1T'-TaTe2 (space group C2/m), -2% uniaxial strain along [100] by PBE+D3(BJ) → unit cell dimension a 14.21 Å, b-axis lattice constant 3.628 Å, unit-cell parameter c 9.258 Å, density 9.678 g cm⁻³, mean distance to the closest neighbouring atom 2.736 Å, distance from tantalum to the closest atom in its first coordination shell 2.669 Å; vs experimental value: TaTe2 (C2/m): a = 14.76, b = 3.63, c = 9.32 Å (X-ray diffraction at room temperature, on the paper's own axes); unstrained TaTe2 (C2/m): density = 9.4 g/cm³
Ga2Co3Mn3N2 (space group Pmmm) by PET-OMat-S (machine-learned potential) → frequency of the lowest Γ-point optical mode (negative values denote imaginary frequencies) 75.48 1/cm
vanadium disulfide (VS2) (space group P-3m1) by r2SCAN+rVV10 → density of electronic states g(E) within roughly 0.2 eV on either side of the Fermi level 0.734 states/eV per atom, average band velocity magnitude at EF 3.077 10⁵ m/s
SiC (space group F-43m), on the lattice of GeC by WC → calculated minimum direct band gap 4.303 eV; vs experimental value: unstrained SiC (3C, F-43m): smallest direct gap = 6.0 eV (298 K)
NbTaC (space group P3m1), ordered, space group P3m1, 50% unlike pairs by PET-OMat-S (machine-learned potential) → ΔE relative to the P3m1 ordered structure (33% unlike pairs) -0.169 meV atom⁻¹
rutile magnesium fluoride, 2.5 GPa by hybrid DFT (HSE06) → calculated band gap Eg 9.7 eV; vs experimental value: MgF2 (P42/mnm) at ambient pressure: optical gap = 11.8 eV (single crystal)
PbSnF8, two-dimensional (2D) nanosheet by HSEsol → conduction band minimum below the vacuum level 7.6 eV
Ga2CO (space group P3m1) by SevenNet-l3i5 (machine-learned potential) (remark: without LO-TO splitting) → highest optical phonon frequency at Γ 642 1/cm
C2Si3 (space group Cm) by DFT-PBEsol → E_f 0.1 eV atom⁻¹
In2SeS (space group R3m) by optB88-vdW → frequency of the lowest Γ-point optical mode (negative values denote imaginary frequencies) 38.46 1/cm
MoSe2, sheet, +1% uniaxial strain along a shortest lattice vector by GFN1-xTB (tight binding) → calculated minimum direct band gap 1.262 eV
Fe2O3 (space group R-3c), +3% biaxial strain in the (0001) plane by DFT-PBEsol → magnetic moment 0.4 μB/atom; vs experimental value: unstrained Fe2O3 (γ (maghemite), cubic): saturation moment per atom = 0.48 μB
Ge3Sb4 (space group P31c) by MACE-MPA-0 (machine-learned potential) → modulus of rigidity (Hill average) 6.55 GPa, VRH Young's modulus 18.27 GPa, second-order elastic constant C11 37.27 GPa, second-order elastic constant C12 27.87 GPa, second-order elastic constant C13 20.17 GPa, second-order elastic constant C33 48.57 GPa
ordered AlP0.5As0.5 (space group Ima2) by hybrid DFT (HSE06) (remark: doubtful: it includes the strain energy of another functional's geometry) → ΔE relative to the P-4m2 configuration 0.763 meV atom⁻¹
TaTiBa2O6 (space group P4/mmm) by DFT (r2SCAN) → density of electronic states g(E) within roughly 0.2 eV on either side of the Fermi level 0.218 states/eV per atom, spin polarization near EF 37.00 %, maximum site-projected spin moment 0.405 Bohr magnetons
ordered RbCuCl1.5Br1.5 (space group Cm), +2% [100] uniaxial strain, lateral dimensions fixed by DFT-PBEsol → mean distance to the closest neighbouring atom 2.572 Å, distance from chlorine to the closest atom in its first coordination shell 2.309 Å, d_max from Cl to its first coordination shell 2.498 Å